First-principles data

FOY [P6<sub>3</sub>/mmc, No. 194] by hybrid DFT (HSE06) => calculated E<sub>gap</sub> 5.6 eV; vs expt.: FOY (R-3m): band gap 7.2 eV (powder)
intermetallic W<sub>2</sub>Pt<sub>4</sub>Ni<sub>3</sub> [C2/m, No. 12] by HISS => calculated E<sub>gap</sub> 0.0 eV
Li<sub>2</sub>MgS<sub>4</sub>Si [C2, No. 5] by PBEsol+D3 => calculated E<sub>gap</sub> 3.3 eV
MnGe (manganese germanide) [P6/mmm, No. 191], magnetic moments reversed on every other (0001) plane by hybrid DFT (HSE06) => calculated E<sub>gap</sub> 0.0 eV; vs expt.: MnGe (P213): band gap 0 eV (a metal, no gap)
SSe<sub>3</sub>Sn<sub>6</sub>Te<sub>2</sub> [P3m1, No. 156] by hybrid DFT (HSE06) => calculated E<sub>gap</sub> 0.3 eV
WC (tungsten carbide) [P4/nmm, No. 129], (100) in-plane biaxial strain of +2.25%, no out-of-plane cell relaxation by DFT (LDA) => calculated E<sub>gap</sub> 0.0 eV; vs expt.: unstrained WC (P-6m2): band gap 0 eV (a metal, no gap)
LaN<sub>2</sub>OTa [Fmmm, No. 69], -1.5% equibiaxial strain in (001) by DFT (r2SCAN) => calculated E<sub>gap</sub> 1.0 eV; vs expt.: unstrained LaN2OTa (perovskite): optical gap 2.0 eV (powder, 298 K, diffuse reflectance onset)
CuIrSnSe<sub>4</sub> (copper iridium tin selenide) [Imma, No. 74] by DFT (r2SCAN) => calculated E<sub>gap</sub> 0.5 eV
CaTaNO2 [P4/mmm, #123] by DFT (r2SCAN) => calculated E<sub>gap</sub> 0.9 eV; vs expt.: CaTaNO2 (orthorhombic perovskite, Pnma): band gap 2.4 eV (powder, diffuse reflectance)
PtCu3 [P4/nmm], -1.2% biaxial strain in the (001) plane by DFT (LDA) => calculated E<sub>gap</sub> 0.0 eV; vs expt.: unstrained PtCu3 (disordered fcc (A1), Fm-3m): band gap 0 eV (metallic, no gap)
Bi<sub>5</sub>S<sub>4</sub>SbTe<sub>5</sub> [P3m1, No. 156] by r²SCAN+D3(BJ) => calculated E<sub>gap</sub> 0.3 eV
HfH2S2 [C2/m] by DSH => calculated E<sub>gap</sub> 2.5 eV
intermetallic PdAuGa<sub>2</sub> [P4/mmm, No. 123] by WC => calculated E<sub>gap</sub> 0.0 eV
intermetallic BaMgIn<sub>3</sub> [I-4m2, No. 119] by LDA (VWN) => calculated E<sub>gap</sub> 0.0 eV
Cu<sub>2</sub>Se<sub>3</sub>Si [P2<sub>1</sub>/c, No. 14], -1.5% equibiaxial strain in (001) by hybrid DFT (HSE06) (remark: doubtful: the k-points may have missed a band edge, or a crossing of bands) => calculated E<sub>gap</sub> 1.9 eV
As<sub>5</sub>BGa<sub>2</sub>In<sub>2</sub> [I-4m2, No. 119] by DFT (r2SCAN) => calculated E<sub>gap</sub> 0.2 eV